tetragonal ordered Ti0.5Zr1.5Pd (space group No. 99) was studied in r²SCAN-L, where its volume equals 19.2 Å³ per atom.
Within DFT (r2SCAN), orthorhombic copper gallium germanide Cu8GaGe2 (space group No. 71) is found to have a volume of 12.9 Å³ per atom.
Within DFT (r2SCAN), Mo3WOs2Te8 (space group P1) is found to have a volume of 26.0 Å³ per atom.
hexagonal V2W intermetallic (space group No. 194) was studied in DFT (PBEsol), where its volume equals 13.8 Å³ per atom.
Within DFT (PBEsol), Ta2Ge (space group Pnma) is found to have a volume of 16.6 Å³ per atom.
monoclinic RhCo3Ni2 intermetallic (space group No. 6) was studied in SevenNet-0 (machine-learned potential), where its volume equals 11.5 Å³ per atom.
trigonal Br7Nb3S (space group No. 156) was studied in rVV10, where its volume equals 25.8 Å³ per atom.
Within DFT (PBEsol), ZrCo4Ge6 (space group I-42m) is found to have a volume of 14.5 Å³ per atom.
Within DFT (r2SCAN), orthorhombic ordered Hf1.5Ti0.5Pt3 (space group No. 38) is found to have a volume of 17.1 Å³ per atom.
Within PET-OMAD-S (machine-learned potential), orthorhombic As4Ga5N (space group No. 44) is found to have a volume of 19.9 Å³ per atom.
hexagonal TaRh3 intermetallic (space group No. 194) was studied in DFT (r2SCAN), where its volume equals 14.4 Å³ per atom. When TaRh3 (Pm-3m) is measured, the volume is 14.38 Å³/atom (diffraction).
rhombohedral palladium cobalt rhodium oxide PdCo2RhO6 (space group No. 146) was studied in DFT (PBEsol) (remark: doubtful), where its volume equals 9.5 Å³ per atom.